Simulation summary

With r2SCAN meta-GGA, we obtain for ordered W0.5Mo0.5O3 (space group Pm) an electronic permittivity of 5.03.
With r2SCAN+rVV10 with independent particles and HSE06's gap, we obtain for CuSe3Br (space group Pmna) an electronic permittivity by independent particles of 7.25, a spread of the onset of absorption between polarisations of 0.29 eV, a limiting solar efficiency of a film 500 nm thick of 13.7 % and an absorption coefficient at 589 nm of 0.37 per μm.
Calculations on CsNO2 (space group Amm2) with DD-r2SCANH with spin-orbit coupling yield a calculated band gap of 6.9 eV.
Calculations on Na7Zn3Cl13 (space group P63) with r2SCAN meta-GGA yield a volume of 26 Å³ per atom.
Calculations on Sr2MnO4 (space group I4/mmm) with r2SCAN+U yield a calculated least direct gap of 1.22 eV.
Calculations on KI2O5F (space group Pc) with r2SCAN+rVV10 yield a volume of 18 Å³ per atom.
Calculations on TlSbS2 (space group Pm) with rev-vdW-DF2 yield a volume of 27 Å³ per atom. Experimentally, TlSbS2 (P-1) has a volume of 26.66 Å³/atom (diffraction).
Calculations on Zr6CoAl2 (space group P-62m) with r2SCAN meta-GGA yield a spin polarisation of the current, negative for the minority spin of 22 %, a lowest plasma frequency of any direction of 2.11 eV, a highest plasma frequency of any direction of 5.36 eV, a resistivity times mean free path of 14.0 10⁻¹⁶ Ω m², a resistivity times mean free path, along the best axis of 7.4 10⁻¹⁶ Ω m² and a resistivity times mean free path, along the worst axis of 25.7 10⁻¹⁶ Ω m².
With r2SCAN+rVV10, we obtain for RbBa2BiO (space group P4/mmm) a calculated least direct gap of 0.33 eV.
Calculations on NaPd2Zn3 (space group P6/mmm) with r2SCAN meta-GGA yield a volume of 17 Å³ per atom.
With HSE06 hybrid DFT, we obtain for BaCN2 (space group R3m) a calculated band gap of 4.1 eV.
With GGA-PBE, we obtain for TaZnAl (space group Imma) a volume of 15 Å³ per atom.
With a fit to the RPA's screening (on r2SCAN's bands), we obtain for beta-Na2S2 an inverse range of the screening of 1.16 Å⁻¹.
Calculations on Cd3PI3 (space group Pmm2) with r2SCAN with spin-orbit coupling yield an overall share of the conduction edge's spins on one axis in r2SCAN of 60 % and a valley splitting of the valence edge in r2SCAN of 0.000 meV.
Calculations on TiCo2Zn (space group Fm-3m) with r2SCAN meta-GGA yield a formation energy of -0.3 eV per atom.
Calculations on LaHfN2 (space group R-3m) with r2SCAN+rVV10 yield a formation energy of -1.9 eV per atom.